Computed values

With PET-MAD-S 1.6 (machine-learned potential), we obtain for Zr4TlCdC2 in P-6m2 an E_f of -0.72 eV/atom. Calculations on Ba3MnBi2O9 in P-3m1 with PBEsol yield a polycrystalline shear wave velocity of 3.062 km/s and a Debye temperature ΘD from the average sound velocity of 415.3 K. Calculations on Ta6CuC3S6 in C2/m with MACE-MPA-0 (machine-learned potential) (remark: without LO-TO splitting) yield a highest Γ-point phonon frequency of 540 cm⁻¹. With SG4, we obtain for Ga4Al2As3Bi3 in P3m1 a Hill shear modulus of 23.84 GPa, an isotropic Young's modulus in the Voigt–Reuss–Hill (VRH) scheme of 62.21 GPa, an elastic constant C11 of 86.85 GPa, an elastic constant C12 of 41.09 GPa, an elastic constant C13 of 30.83 GPa and an elastic constant C33 of 99.08 GPa. Calculations on WAlO4 in P2_1/c with PBEsol yield a mean density of states in a window of roughly ±0.4 eV centred on EF of 0.465 states/eV per atom. Calculations on C8H32N4O16P4 in I-4 (at 1 GPa) with optB86b-vdW yield an electron effective mass of 1.11 mₑ. Calculations on Rh2Zn3Pt3 in C222 with PET-OMAD-S (machine-learned potential) yield a softest optical mode frequency at q = 0 (negative if unstable) of 69.67 cm⁻¹. Calculations on YInPt2O7 in Imma with LDA yield an electron effective mass of 1.99 mₑ. Calculations on KBaAs in P-62m with r2SCAN yield a volumetric mass density of 3.975 g/cm^3, a ⟨dNN⟩ of 3.344 Å, a lattice parameter a of 8.561 Å, a unit-cell parameter c of 4.962 Å and a mean bond length between the As site and its 9 nearest neighbours of 3.438 Å. Calculations on Ir2CoPdSi2 in P3m1 (-2% biaxial strain in the (0001) plane) with SOGGA yield a cell volume per atom of 12.6 Å^3/atom. Calculations on SrCaAg2O4 in C2/c with SevenNet-0+D3(BJ) (machine-learned potential) yield a Hill shear modulus of 35.31 GPa, an isotropic Young's modulus in the Voigt–Reuss–Hill (VRH) scheme of 93.27 GPa, a largest normal-mode wavenumber at the simulation cell's Brillouin-zone center of 466.7 cm⁻¹, an energy relative to the P-1 ordering of 1.612 meV atom⁻¹, a Poisson's ratio (Hill) of 0.321 and a longitudinal sound speed in the polycrystalline material of 4.756 km/s. Calculations on In7Te in Fm-3m (uniaxially strained by -0.8% along [111]) with PBEsol (remark: doubtful: the k-mesh, or the interpolation on it, may be too coarse) yield a mean density of states in a window of roughly ±0.2 eV centred on EF of 0.381 states/eV per atom, an E(ε) − E(0) of 0.341 meV atom⁻¹ and a longitudinal stress in uniaxial tension (+) or compression (−) of -0.496 GPa. With TPSS, we obtain for NaSrPbNbO6 in F-43m a cell volume per atom of 14.3 Å^3/atom. Calculations on C2N2Se3 in Pnma with LDA yield a harmonic mean of the directional hole effective masses of 0.879 mₑ. Calculations on TiMnIrRu in P4_2/mmc with PBEsol yield a net magnetization of 0.96 μ_B/atom. With r2SCAN, we obtain for NbW4Mo5 in P4/mmm (uniaxially strained by -1% along [001]) a calculated bandgap energy of 0.00 eV. Calculations on Mg2C3 in Pnnm (at 12 GPa) with AM05 yield a strong-absorption edge at α = 10 × 10⁴ cm⁻¹ of 3.037 eV, a power reflection coefficient at 589 nm of 23.80 %, a refractive index n (λ = 589 nm) of 2.905, an imaginary part of the refractive index at 589 nm of 0.000, a refractive index n (λ = 193 nm) of 1.617 and an imaginary part of the refractive index at 193 nm of 0.808. Calculations on RbTlSc2Te4 in P-6m2 with r2SCAN yield an electron effective mass of 0.72 mₑ. With WC, we obtain for Bi2S3 in R-3m (under 2 GPa) a mean density of states in a window of roughly ±0.2 eV centred on EF of 0.208 states/eV per atom. With r²SCAN+rVV10, we obtain for C5FeS5 in C2/c (under 4 GPa) a longest Fe bond length in the first coordination shell of 1.778 Å and a change in cell volume of -20.59 %. With LDA, we obtain for HgAsSb in P3m1 (remark: doubtful: it relaxed to a cell whose proportions differ from the given one's by over 8%) a cell volume per atom of 24.1 Å^3/atom. With r²SCAN+D3(BJ), we obtain for C8H18N4O6 in P2_1/c (under 1 GPa) a longest H bond length in the first coordination shell of 1.092 Å and a change in cell volume of -5.519 %. With r2SCAN, we obtain for Ba3CaHf2O8 in P-3m1 an electron effective mass of 0.44 mₑ. With HSE06, we obtain for SrGaSiH in P3m1 (biaxially strained by -2.4% in the (10-10) plane) (remark: without LO-TO splitting) a highest Γ-point phonon frequency of 1183 cm⁻¹. Calculations on Cr7Ge in Pm-3 (biaxially strained by +2% in the (111) plane) with PET-OMat-S (machine-learned potential) yield a cell volume per atom of 12.1 Å^3/atom. Calculations on Hf4Pt3Au in Pm with HSE06 yield a mean density of states in a window of roughly ±0.2 eV centred on EF of 0.302 states/eV per atom. Experimentally, SrCuO2 (Cmcm) has an optical gap of 1.42 eV (roughly, for light polarised along the Cu–O chains, at 300 K, by optical absorption and photoreflectance, on a single crystal). With PBEsol, we obtain for orthorhombic SrCuO2 (uniaxially strained by -2% along [010]) a calculated bandgap energy of 0.00 eV. Calculations on W2Ru5Cu in Amm2 with HSE06 yield a softest optical mode frequency at q = 0 (negative if unstable) of 92.82 cm⁻¹. Calculations on WMnFeGa in P-43m with N12 yield a cell volume per atom of 12.4 Å^3/atom. With r2SCAN, we obtain for SrCaCr2O8 in I-4m2 (remark: doubtful) a harmonic mean of the directional hole effective masses of 4.945 mₑ. With SevenNet-0 (machine-learned potential), we obtain for HgZnSTe in R3m a cell volume per atom of 28.4 Å^3/atom. Calculations on Y2SnC in P6_3/mmc with PET-OMat-S (machine-learned potential) yield an E_f of -0.60 eV/atom.